Simulation summary

Formula & Symmetry & System & Theory & Remark & Result & lab value \\
\hline
In$_{3}$GaSe$_{3}$S & - & nanosheet & DFT-PBE & doubtful & VBM depth below vacuum 5.9 eV & - \\
WHfS2Te2 & P3m1 & Sb substituting for Te (next to 3 W), 1 in 8 & DFT (LDA) & - & electronic DOS in a window of about ±0.4 eV centered on the Fermi energy 0.559 states/eV per atom & - \\
Ni & Fm-3m & (111) surface, 8.0 Å film & DFT-PBE & - & work function 5.0 eV & work function = 5.22 eV (fcc, single crystal, (111) face, thermionic emission) \\
SnGe2 & P3m1 & Sb substituting for Sn (site 2 of 2), 1 in 8 & DFT-PBE & doubtful: it includes the strain energy of another functional's geometry & substitution energy E$_{sub}$ 0.4 eV & - \\
orthorhombic lanthanum aluminate (LaAlO$_{3}$) & No. 63 & Ge replacing Al (Ge$_{Al}$) (site 2 of 2), 1 in 6 & DFT (r2SCAN) & - & net spin magnetic moment per cell 0.999 μB; highest spin magnetic moment among all atomic sites 0.275 μB & - \\
3R-tungsten disulfide & - & nanosheet, 1 layer & HSE06@PBE & - & theoretical band gap 2.5 eV & WS2 (R3m): optical gap = 2.02 eV (film, 1 layer, photoluminescence band centre) \\
tetragonal CuSnO$_{2}$ & No. 99 & nanosheet, 3 layers & DFT (LDA) & doubtful & work function 4.9 eV & - \\
CoAuGeSi & Pmn21 & (100) surface, 7.1 Å film & RPBE & - & electronic DOS in a window of about ±0.2 eV centered on the Fermi energy 0.517 states/eV per atom & - \\
Ta2Si3C5 & R3m & - & PET-OMAD-S (machine-learned potential) & - & bulk modulus 205 GPa & - \\
Pb2SSe & P3m1 & (11-20) surface, 7.6 Å film & MACE-MPA-0 (machine-learned potential) & - & γ$_{surf}$ 0.1 J/m² & - \\
PdCo2IrSi8 & P2/m & - & DFT (LDA) & - & average distance d$_{avg}$ from Co to the 8 nearest atoms 2.302 Å; average distance d$_{avg}$ from Ir to the 8 nearest atoms 2.434 Å & - \\
calcite-type zinc carbonate & - & Sb replacing Zn (Sb$_{Zn}$), 1 in 8 & DFT-PBE & - & net spin magnetic moment per cell 1 μB; highest spin magnetic moment among all atomic sites 0.217 μB & - \\
rhombohedral Si$_{3}$C(11-20) surface & No. 160 & 16.5 Å film & Tersoff (force field) & - & γ$_{surf}$ 1.2 J/m² & - \\
CuPt-ordered Ga$_{2}$PAs(11-20) surface & - & 3.9 Å film & PBEsol+D3 & - & VBM depth below vacuum 5.4 eV & - \\
FeB-type titanium monosilicide(0 0 1) surface & No. 62 & 5.0 Å film & DFT-PBE & - & γ$_{surf}$ 2.4 J/m² & - \\
trigonal VMoN$_{2}$(10-10) surface & No. 164 & 4.8 Å film & DFT-PBEsol & - & work function 4.7 eV & - \\
tetragonal NaMnSb & No. 129 & - & DFT-PBEsol & not the ground state & unit cell dimension a 4.326 Å; lattice parameter c 7.371 Å; ρ 4.808 g/cc; mean NN distance 2.855 Å; smallest interatomic separation 2.679 Å & a = 4.478, c = 7.557 Å (Cu2Sb type), density = 4.39 g/cm³ (Cu2Sb type, measured density) \\
rhombohedral Ge$_{4}$Si$_{3}$C & No. 160 & - & vdW-DF-cx & - & electronic DOS in a window of about ±0.4 eV centered on the Fermi energy 0.106 states/eV per atom & - \\
breithauptite (NiSb) & P63/mmc & - & DFT (LDA) & - & electronic DOS in a window of about ±0.2 eV centered on the Fermi energy 0.523 states/eV per atom; average electron speed at the Fermi level 5.876 10⁵ m/s & - \\
Pd2AuCu3Sn6 & R3 & - & DFT (r2SCAN) & - & volume 20 Å³ per atom & - \\
spinel zinc rhodium oxide & - & - & DFT (LDA) & - & heat of formation -1.4 eV/atom & - \\
Ga2PSb & P3m1 & - & DFT-PBEsol & - & heat of formation -0.2 eV/atom & - \\
NiSi & Pmmn & neutral Si vacancy, 32-atom cell, Si-rich & DFT (r2SCAN) & - & E$_{form}$ 1.1 eV & - \\
monoclinic PdPt$_{7}$Ge$_{4}$Si$_{4}$ & No. 8 & - & MACE-MPA-0 (machine-learned potential) & - & volume 16 Å³ per atom & - \\
tetragonal GaAl$_{2}$P$_{3}$(1 0 0) surface & No. 119 & 7.7 Å film & DFT (r2SCAN) & - & electron affinity 4.3 eV & - \\
monoclinic Cd$_{3}$S$_{2}$Se & No. 12 & - & optB88-vdW & - & volume 22 Å³ per atom & - \\
TaNb3V2C6 & C2/m & - & DFT (r2SCAN) & - & theoretical band gap 0.0 eV & - \\
trigonal Al$_{2}$NP(11-20) surface & No. 156 & 5.2 Å film & DFT (LDA) & - & electron affinity 4.2 eV & - \\
tetragonal Ca$_{2}$Au$_{2}$Pb(1 0 0) surface & No. 127 & 3.9 Å film & DFT-PBE & - & γ$_{surf}$ 0.9 J/m² & - \\
orthorhombic Ta$_{3}$VO$_{10}$ & No. 38 & Mo replacing Ta (Mo$_{Ta}$) (site 3 of 3), 1 in 9 & hybrid DFT (HSE06) & - & theoretical energy separation between the highest filled and lowest empty states 2.507 eV; net spin magnetic moment per cell 1 μB; highest spin magnetic moment among all atomic sites 0.695 μB & - \\
trigonal PbSnZnSe$_{3}$ & No. 156 & neutral Se vacancy (V$_{Se}$) (next to 3 Pb and 3 Sn), 24-atom cell & rev-vdW-DF2 & doubtful: the cells may differ in a second way, such as a distortion that only some of them made, so their differences needn't come from the stated change & mean outward NN displacement Δr around the defect -0.160 Å; largest displacement of a host atom 0.484 Å & - \\
monoclinic ordered In$_{0.2}$Ga$_{0.2}$Al$_{0.6}$P$_{0.4}$As$_{0.6}$ & #8 & - & PBE+D3(BJ) & doubtful: it includes the strain energy of another functional's geometry & excess enthalpy over a mechanical mixture of Cm Ga$_{2}$Al$_{3}$P$_{2}$As$_{3}$ and Cm In$_{2}$Al$_{3}$P$_{2}$As$_{3}$ 0.658 meV/atom & - \\